Calculated properties

| formula | space group | case | theory | result | expt. |
|---|---|---|---|---|---|
| ZnMn2N | Cmcm | - | r2SCAN | cell volume per atom 11.8 Å³ per atom | - |
| W5Si3 | I4/mcm | - | r2SCAN | shear modulus 137 GPa; Young's modulus (Y) 354 GPa | - |
| Ti4VBi2 | I4/mcm | - | r2SCAN | D_calc 7.64 g/cm3; signed distance to the hull of all other phases (positive above) -3 meV/atom; cohesive energy 4.21 eV/atom; total density of states (TDOS) at EF 0.85 per eV per atom | - |
| ScTi3N4 | Cmmm | - | r2SCAN | shear modulus 194 GPa; Young's modulus (Y) 471 GPa | - |
| Dy2V2O7 | Fd-3m | (110) surface | r2SCAN | specific surface energy 1.17 J m-2 | - |
| RhZr3O | Cmcm | - | r2SCAN | magnetization M 0.00 μB/atom | - |
| Si | - | - | r2SCAN | D_calc 2.31 g/cm3; signed distance to the hull of all other phases (positive above) 0 meV/atom; cohesive energy 4.67 eV/atom | density 2.33 g/cm³ (cubic, 298 K), cohesive energy 4.62 eV per atom |
| Cs2Ba2O3 | R-3m | - | HSE06 | computed minimum direct band gap 2.92 eV | - |
| BiPdCa | Pnma | - | r2SCAN | D_calc 8.14 g/cm3; signed distance to the hull of all other phases (positive above) -55 meV/atom; cohesive energy 3.64 eV/atom; total density of states (TDOS) at EF 0.49 per eV per atom | - |
| BiSr6O8 | Fm-3m | - | r2SCAN | D_calc 5.33 g/cm3; signed distance to the hull of all other phases (positive above) 34 meV/atom; cohesive energy 5.01 eV/atom; total density of states (TDOS) at EF 0.20 per eV per atom | - |
| InZn2PN4 | Pmn21 | - | r2SCAN+rVV10 | enthalpy of formation -0.51 eV/atom | - |
| Mg3Si9B36C | R3m | - | HSE06 | computed bandgap 1.64 eV | - |
| Hf2Se3 | C2/m | - | r2SCAN | magnetization M 0.00 μB/atom | - |
| LuNiC2 | Amm2 | (211) surface, no spin | r2SCAN | specific surface energy 1.86 J m-2 | - |
| Al2Mn5B2 | Cmce | - | r2SCAN | shear modulus 91 GPa; Young's modulus (Y) 219 GPa | - |
| AuRb3Ge4 | Pmmn | temperature: 300 | Boltzmann equation in r2SCAN | r2SCAN BTE lattice thermal conductivity at 300 K, averaged over x, y and z 0.54 W/mK; r2SCAN BTE phonon thermal conductivity κph in the direction of poorest heat conduction at 300 K 0.36 W/mK; max-to-min anisotropy ratio of the phonon thermal conductivity at 300 K from r²SCAN BTE calculations 2.20; mean fractional phonon linewidth at T = 300 K from r²SCAN Boltzmann transport calculations 6.30 %; off-diagonal fraction κOD/κL at 300 K (BTE, r2SCAN) 17.00 % | - |
| MnFeSiO4 | Pnma | - | r2SCAN+U+rVV10 | shear modulus 54 GPa; Young's modulus (Y) 143 GPa | - |
| Ni3La4Ge | Pmm2 | - | r2SCAN | shear modulus 16 GPa; Young's modulus (Y) 45 GPa | - |
| Ge3TeSe2 | P3m1 | - | r2SCAN+rVV10 | K0 40 GPa | - |
| Cd5Au2Ca | Immm | - | PBEsol | K0 56 GPa | - |
| Pt6NiTi | P4/mmm | - | r2SCAN | D_calc 18.05 g/cm3; signed distance to the hull of all other phases (positive above) -3 meV/atom; cohesive energy 5.96 eV/atom; total density of states (TDOS) at EF 0.95 per eV per atom | - |
| Sn3Ti2 | Cmce | - | r2SCAN | shear modulus 52 GPa; Young's modulus (Y) 132 GPa | - |
| Na2BaMgP2O8 | P-3 | - | r2SCAN | cell volume per atom 12.1 Å³ per atom | volume 12.17 Å³/atom (diffraction) |
| Ti4FeMgO10 | Amm2 | - | r2SCAN+U | cell volume per atom 11.5 Å³ per atom | - |